Calculated properties

Calculations on InPt₆Si [No. 123] with HISS+SOC yield a calculated band gap of 0.00 eV.
With DFT-HSE06, we obtain for KBr₂ [No. 12] a calculated band gap of 3.39 eV.
With DFT-HSE06, we obtain for V₄SiSnC₂ [No. 187] (cell parameters taken from V₄GaSnC₂) a calculated band gap of 0.00 eV.
Calculations on lutetium(III) telluride [No. 11] with DD-RSH-CAM yield a calculated band gap of 1.68 eV.
With WC, we obtain for Al₂AgO₃Br [No. 8] (cell parameters taken from AgAl₂O₃I) a calculated band gap of 0.82 eV.
With revTPSS, we obtain for Pt₃K₂Se₄ [No. 69] a calculated band gap of 0.93 eV.
Calculations on Bi₂Mn₂Sr [No. 164] with HISS (remark: not the ground state; doubtful) yield a calculated band gap of 0.30 eV.
With optB88-vdW, we obtain for La2Rh3Ge [R-3m] a calculated band gap of 0.00 eV.
Calculations on scheelite-type calcium molybdate ((110) plane strained biaxially by -0.5%) with DFT-PBEsol yield a calculated band gap of 3.35 eV. In the lab, unstrained CaMoO4 (tetragonal scheelite, I41/a) shows a band gap of 3.79 eV (powder, UV-vis diffuse reflectance).
Calculations on Nb3W5 [Cmmm] with DFT-r2SCAN yield a calculated band gap of 0.00 eV.
With SCAN+rVV10, we obtain for RbTe [No. 55] a calculated band gap of 1.14 eV.
Calculations on L21 InAu₂Y with DFT-HSE06 yield a calculated band gap of 0.00 eV.